DFT results

- dolomite calcium magnesium carbonate (R$\bar{3}$, #148): BLYP volume per atom 11.3 Å³ per atom; vs experiment: volume = 10.65 Å³/atom (diffraction)
- B20 RuGe (P213): AM05 length of lattice vector a 4.818 Å; vs experiment: a = 4.85 Å (cubic)